Simulation summary

When Co2 Ge2 Y1 (space group I4/mmm, No. 139) is calculated with GGA-PBEsol, the length of lattice vector a is 3.903 Å, the lattice parameter c is 10.01 Å, the crystallographic density D_x is 7.667 g/cc and the average nearest-neighbour interatomic distance is 2.451 Å. Measurements on it find a = 3.97, c = 10.06 Å (ThCr2Si2-type tetragonal, 300 K, powder x-ray diffraction). We ran r²SCAN on InAl2N3 (space group Cmc21) (-1.5% uniaxial strain along [001]) and found that its length of lattice vector a is 3.239 Å, its cell parameter along the b axis is 17.24 Å, its lattice parameter c is 5.075 Å, its crystallographic density D_x is 4.940 g/cc, its average nearest-neighbour interatomic distance is 1.926 Å and its minimum first-shell distance around In is 2.120 Å. When Fe2 O6 Si1 Sr1 (space group C2, No. 5) is calculated with PBE+U, the length of lattice vector a is 10.14 Å, the cell parameter along the b axis is 9.183 Å, the lattice parameter c is 5.606 Å and the β (conventional cell) is 105.8 degrees. When a 2D form of Mo1 S3 Se3 W2 is calculated with GGA-PBE, the length of lattice vector a is 3.254 Å, the cell parameter along the b axis is 16.87 Å, the average nearest-neighbour interatomic distance is 2.455 Å, the geometric thickness (center to center of the outermost atoms) is 3.434 Å, the minimum first-shell distance around S is 2.403 Å and the longest S bond length in the first coordination shell is 2.427 Å.